SnPbSi₆ in #111 by PBEsol -> formation energy 0.21 eV/atom
Ti4Ni4In2SbAs in I-4 by PBEsol -> volume 16.3 Å³/atom
V₄Mo₂N₃ in #5 by HSE06 -> density of states within about 0.2 eV of the Fermi level 0.524 states/eV per atom, shear modulus (Hill average) 148.6 GPa, Young's modulus (Hill average) 385.6 GPa, Poisson's ratio (Hill average) 0.298, longitudinal speed of sound in a polycrystal 8.279 km/s, transverse speed of sound in a polycrystal 4.444 km/s
Ru₂N in #58 by HSE06 -> theoretical band gap 0.00 eV
cuprous aluminum tetrabromide in #82 by r2SCAN (remark: without LO-TO splitting) -> highest zone-center phonon frequency 386 cm-1
AgGaTe2 in I-42d, -0.75% uniaxial strain along [110] by GW (G₀W₀@HSE06) -> theoretical band gap 1.43 eV; vs measured: unstrained AgGaTe2 (I-42d): band gap = 1.32 eV
magnesium telluride in #166, (0001) in-plane biaxial strain of +1% by r2SCAN+D4 -> volume 33.9 Å³/atom; vs measured: unstrained MgTe (P63mc): volume = 33.00 Å³/atom (diffraction)
Eu₂FeH₆ in #225, (001) in-plane biaxial strain of -0.5% by HSE06 -> volume 10.8 Å³/atom
LuRhF6 in R-3 by rev-vdW-DF2 -> volume 13.7 Å³/atom
Ca₄Pd₄ZnAg in #12 by PBEsol -> lowest optical phonon at the zone centre (negative if imaginary) 58.11 cm⁻¹
MgPtIn in F-43m by HISS -> theoretical band gap 0.00 eV
Mg₄TaPN₆ in #8 by optPBE-vdW (remark: doubtful) -> mean electron effective mass 0.95 m_e
Ba₃In₂As₂P₂ in #5 by r2SCAN -> volume 31.6 Å³/atom
BaFeRhP2 in I-4m2 by r2SCAN -> lattice constant a 3.875 Å, lattice constant c 12.59 Å, density 6.289 g/cm³, mean distance to the nearest neighbour 2.489 Å, shortest distance from Ba to its first shell of neighbours 3.374 Å, longest distance from Ba to its first shell of neighbours 4.328 Å
CaPt₂SiGe in #107 by PBEsol -> formation energy -0.85 eV/atom
Cs₆AgAu₃I₂ in #107 by SCAN (remark: doubtful: it includes the strain energy of another functional's geometry) -> energy of mixing from Cs3Au2I and Cs3Ag2I in the P4/mmm structure 1.241 meV/atom
ordered WSe₀.₂₅Te₁.₇₅ in #8, [001] axis strained by +1.6%, remaining dimensions unchanged by AK13 -> theoretical smallest direct gap 0.852 eV
CuGePO in #160 by HSE06 -> mean electron effective mass 0.25 m_e
TaPt₂Se₂S₃Te in #8 by rVV10 -> bulk modulus 43 GPa
W₃Fe in #166 by r2SCAN -> theoretical band gap 0.00 eV
Ca₆SeTeS₄ in #5 by PBEsol -> hole mass (harmonic mean over directions) 0.452 m_e, shear modulus (Hill average) 36.52 GPa, Young's modulus (Hill average) 89.62 GPa, highest zone-centre vibration of the computed cell 271.7 cm⁻¹, energy of mixing from Ca6SeTe5 and Ca6SeS5 in the C2/m structure 30.56 meV/atom, Poisson's ratio (Hill average) 0.227
Sc₃C₂ in #167 by HSE06 (remark: doubtful: it includes the strain energy of another functional's geometry) -> formation energy -0.55 eV/atom
Ti₃MoC₄ in #166 by SevenNet-0 (machine-learned potential) -> shear modulus (Hill average) 122.9 GPa, Young's modulus (Hill average) 321.1 GPa, elastic constant C11 432.2 GPa, elastic constant C12 185.1 GPa, elastic constant C13 210.9 GPa, elastic constant C33 411.4 GPa
Mg2Cd3S5 in R3m, -0.75% biaxial strain in the (0001) plane by PBEsol -> energy relative to the unstrained cell 0.846 meV/atom, mean in-plane stress, positive in tension -0.761 GPa
Rh4Bi4Se3S in R3, -0.8% uniaxial strain along [11-20] by HISS+SOC -> volume 20.3 Å³/atom
Co₂NiAl in #123 by BEEF-vdW -> density of states within about 0.2 eV of the Fermi level 1.176 states/eV per atom, mean Fermi velocity 1.807 10⁵ m/s, spin polarisation near the Fermi level -79.65 %, largest spin moment on one atom 1.418 μB
K₂PtO₂ in #36 by PBEsol (remark: doubtful) -> mean electron effective mass 1.79 m_e
B2 PdCu, under 12 GPa by MEAM (force field) -> volume 12.0 Å³/atom; vs measured: PdCu (Pm-3m) at ambient pressure: volume = 13.34 Å³/atom (diffraction)
NaNCO in R3m by PBEsol -> static dielectric constant 4.4
β-NbNO by EV93 -> mean electronic relative permittivity 10.13, long-wavelength refractive index (mean over directions) 3.183
ordered Ba₀.₅Sr₀.₅Cu₂O₃ in #12 by MACE-MPA-0 (machine-learned potential) -> transverse speed of sound in a polycrystal 2.795 km/s, elastic Debye temperature 378.5 K
YScGa₂N₄ in #12, lattice fixed to that of YScIn₂N₄ by r2SCAN -> mean distance to the nearest neighbour 2.158 Å, mean distance from the Ga site to its 6 nearest neighbours 2.316 Å